How well do first-principles methods describe fluorite CdF2 (Fm-3m)?

Electronic dielectric constant: lab: 2.4 | calculated: r²SCAN+D3 2.65; HSE06+D3 2.51; LDA 2.929; r²SCAN0 2.43; PBE0 2.5; r²SCANh 2.54; B3LYP 2.53; PBEsol+D3(BJ) 2.896; r²SCAN 2.648; r²SCAN, on the r²SCAN+rVV10 structure 2.65; r²SCAN, on the r²SCAN+D4 structure 2.65; r²SCAN+rVV10 with independent particles and HSE06's gap 2.53; GGA-PBE 2.85; HSE 2.51
Debye temperature: lab: 317 K (CaF2 type, 298 K, diffraction, X-ray Debye-Waller factors) | calculated: revPBE+D3 288 K; AM05 297 K; optB86b-vdW 304 K; LDA 335.8 K; vdW-DF3-opt2 306 K; B3LYP 310 K; GGA-PBE 284 K; MACE-MPA-0 (machine-learned potential) 274.8 K; r²SCAN 331 K; PBE0 317 K; GGA-PBEsol 317.7 K; HSE 314 K; rVV10 302 K; r²SCAN+D3 330 K
TO phonon: lab: 209 cm⁻¹ (fluorite, 298 K); 202 cm⁻¹ (fluorite, single crystal, 295 K); 200 cm⁻¹ (fluorite, far-IR reflectance); 204 cm⁻¹ (fluorite, F1u mode, infrared) | calculated: optB88-vdW 213 cm⁻¹; GGA-PBEsol 215 cm⁻¹; HSE 203 cm⁻¹; rev-vdW-DF2 212 cm⁻¹; r²SCAN 224 cm⁻¹; AM05 205 cm⁻¹; PBE+D3 206 cm⁻¹; r²SCAN-L 216 cm⁻¹; BLYP 185 cm⁻¹; LDA 237 cm⁻¹; RPBE 168 cm⁻¹; PBE0 205 cm⁻¹; r²SCAN+D3 230 cm⁻¹; GGA-PBE 193 cm⁻¹
Bulk modulus: lab: 100.56 GPa (fluorite, 295 K, isothermal, ultrasonic pulse) | calculated: HSEsol 117 GPa; revTPSS 102 GPa; r²SCAN+rVV10 118 GPa; LDA 127 GPa; PBE0 105 GPa; PBE+D3 99 GPa; PBEsol, Reuss's bound at 300 K, on the crystal relaxed again in that 98.6 GPa; GGA-PBEsol 109.6 GPa; GGA-PBE 93.77 GPa; HSE 104 GPa; PET-OMat, Reuss's bound at 300 K, on a structure that the potential relaxed and DFT didn't 85.3 GPa; r²SCAN 113 GPa; r²SCAN+D3 116 GPa; r²SCAN0 118 GPa
LO phonon: lab: 381 cm⁻¹ (fluorite, far-IR reflectance) | calculated: r²SCAN+rVV10 394 cm⁻¹; HSE 383 cm⁻¹; PBE+D3 367 cm⁻¹; r²SCANh 394 cm⁻¹; GGA-PBEsol 373 cm⁻¹; BLYP 351 cm⁻¹; HSEsol 395 cm⁻¹; revPBE 346 cm⁻¹; r²SCAN 387 cm⁻¹; GGA-PBE 358 cm⁻¹; HSE06+D3 393 cm⁻¹; B3LYP 376 cm⁻¹; LDA 390 cm⁻¹; PBE0 385 cm⁻¹
C11: lab: 182.7 GPa (fluorite, single crystal, 300 K, ultrasonic); 186 GPa (fluorite, single crystal, 300 K, ultrasonic); 184 GPa (fluorite, single crystal, 295 K) | calculated: r²SCAN 190.9 GPa; r²SCAN+rVV10 194.4 GPa; LDA 204.7 GPa; rVV10 172 GPa; GGA-PBE 163.2 GPa; PBE0 183 GPa; GGA-PBEsol 181.8 GPa; HSE 182 GPa; HSEsol 198 GPa; HSE06+D3 189 GPa; vdW-DF3-opt2 178 GPa; SCAN 192 GPa; SevenNet-0 (machine-learned potential) 146.6 GPa; optB88-vdW 167.2 GPa
Formation energy: lab: -700.4 kJ/mol, or -2.42 eV/atom (formation enthalpy, C1 (fluorite), 298.15 K); -690 kJ/mol, or -2.38 eV/atom (formation enthalpy, 298 K); -164.9 kcal/mol, or -2.384 eV/atom (formation enthalpy, 298 K) | calculated: PBE0 -2.331 eV/atom; r²SCAN+rVV10 -2.529 eV/atom; revPBE -2.073 eV/atom; GGA-PBE -2.179 eV/atom; vdW-DF-cx -2.216 eV/atom; GGA-PBEsol -2.171 eV/atom; PET-MAD-S 1.6+D3(BJ) (machine-learned potential) -2.53 eV/atom; revPBE+D3 -2.103 eV/atom; r²SCAN-L -2.391 eV/atom; rev-vdW-DF2 -2.273 eV/atom; HSE -2.318 eV/atom; r²SCAN -2.495 eV/atom; rVV10 -2.334 eV/atom; LDA -2.357 eV/atom
Lattice constant a: lab: 5.388 Å (cubic); 5.4 Å (fluorite, 298 K); 5.389 Å (fluorite) | calculated: rev-vdW-DF2 5.425 Å; r²SCAN0 5.36 Å; LAK 5.436 Å; vdW-DF3-opt2 5.411 Å; LDA 5.296 Å; PBE+D3 5.445 Å; BLYP 5.533 Å; GGA-PBE 5.489 Å; PBE0 5.413 Å; vdW-DF2 5.547 Å; revTPSS 5.419 Å; r²SCAN 5.389 Å; GGA-PBEsol 5.393 Å; HSE 5.416 Å
Thermal expansion at 300 K: lab: 21.3 10⁻⁶/K (295 K, X-ray diffraction); 22 10⁻⁶/K (fluorite, single crystal, 295 K); 19 10⁻⁶/K (fluorite) | calculated: LDA 14.87 10⁻⁶/K; r²SCAN 15.89 10⁻⁶/K; PET-OMAD-S (machine-learned potential) 18.01 10⁻⁶/K; GGA-PBEsol 17.48 10⁻⁶/K
Melting point: lab: 1100 °C, or 1373 K (approximate); 1078 °C, or 1351 K (fluorite); 1370 K; 1075 °C, or 1348 K | calculated: r²SCAN 1154 K